Computed values

formula & symmetry & theory & formation energy per atom [eV atom⁻¹] & experiment \\
\hline
lanthanum zirconate & Fd$\bar{3}$m, No. 227 & r²SCAN+D4 & -3.85 & formation enthalpy = -4102 kJ/mol, or -3.865 eV/atom (powder, 298 K, high-temperature oxide melt drop solution calorimetry) \\
CaTe$_{2}$O$_{5}$ & P2$_{1}$/c, No. 14 & HSE06+D3 & -1.68 & - \\